DFT results

* ScZnAlO4 (R3m, No. 160), (0001) plane strained biaxially by +0.75%: PET-OMat-S (machine-learned potential) strain energy Es 1.094 meV atom⁻¹, mean biaxial stress (tension positive) 2.085 GPa
* Na4BN2Cl (P4/mmm), on the lattice of Cu4BN2Cl: HSEsol calculated VBM–CBM gap 1.31 eV
* BaCaTi2O6 (I-42m, No. 121): DFT (PBEsol) density 5.126 g cm⁻³, average nearest-neighbour interatomic distance 2.094 Å, lattice parameter along the a axis 5.506 Å, c lattice constant 7.887 Å, ⟨dNN⟩ (Ba site, 12-fold coordination) 2.774 Å
* cubic CaZrO3 (Pm-3m), on the lattice of SrZrO3: TPSS calculated direct band gap 3.792 eV
* Al2NP (R3m): DFT (PBE) average volume per atom 15.3 Å³ per atom
* ordered Sc0.25Al0.75N (Pm-3m, No. 221), under uniaxial strain of +1% in the [110] direction: DFT (PBEsol) calculated VBM–CBM gap 1.89 eV
* CaMgH4 (P4/mmm): DFT (PBEsol) average volume per atom 10.7 Å³ per atom
* NiCuSn2 (P3m1, No. 156): MACE-MPA-0 (machine-learned potential) average volume per atom 18.4 Å³ per atom
* ordered WGe0.5Si1.5 (Amm2, No. 38), under uniaxial strain of +1% in the [100] direction: MACE-MPA-0 (machine-learned potential) average volume per atom 14.0 Å³ per atom
* K2TeBr6 (Fm-3m, No. 225), under 2 GPa: MACE-MPA-0 (machine-learned potential) average volume per atom 32.7 Å³ per atom [experiment: K2TeBr6 (Fm-3m) at ambient pressure: volume = 34.47 Å³/atom (diffraction)]
* LuNi5 (P6/mmm, No. 191): DFT (r2SCAN) electronic density of states near the Fermi level (within about 0.2 eV) 0.776 states/eV per atom, spin polarization near EF -56.08 %, maximum site-projected spin moment 0.480 Bohr magnetons
* Ba2NbPbO6 (P4/mmm): DFT (PBE) average volume per atom 16.0 Å³ per atom